Simulation summary

According to GAM, B11 TiCu has a volume of 14.8 Å³/atom. Experiment gives it a volume of 14.22 Å³/atom (diffraction).
According to PBEsol, YInF₆ (Fm3̄m) has a volume of 18.9 Å³/atom.
At the WC level, AlB2-type zirconium diboride shows a volume of 10.1 Å³/atom. Measurements on it find a volume of 10.18 Å³/atom (diffraction).
At the PBEsol level, Ca₂Y₄PtAu₅ (I4/mmm) shows a volume of 22.3 Å³/atom.
According to PBEsol, Ni2PdCu3P6 (R-3) has a volume of 13.6 Å³/atom.
According to r2SCAN, BaCaCdSb2 (Cmc21) has a volume of 33.5 Å³/atom.
At the r2SCAN level, Sb₂Al₃N₅ (I4̄m2) (at 3 gigapascals) shows a volume of 12.7 Å³/atom.
According to PET-OMat-S (machine-learned potential), Ru₂Si (P6̄2m) has a volume of 13.6 Å³/atom.